CdRb₂CsF₅ [#71], (100) plane strained biaxially by -0.75%
functional: GLLB-SC
calculated smallest direct gap: 8.336 eV

β-As2Te3 [R-3m], +1.6% uniaxial strain along [0001]
functional: HSE06+D3
calculated smallest direct gap: 0.519 eV
experiment: unstrained As2Te3 (C2/m): band gap = 0.43 eV